formula & space group & theory & result & experiment \\
\hline
Zr3Si2GeN8 & C2 & GGA-PBEsol & mean electron mass 0.70 m_e & - \\
Cs2SnI6 & Fm-3m & GGA-PBE & volume 48.5 Å³/atom & volume = 43.67 Å³/atom (293 K, diffraction) \\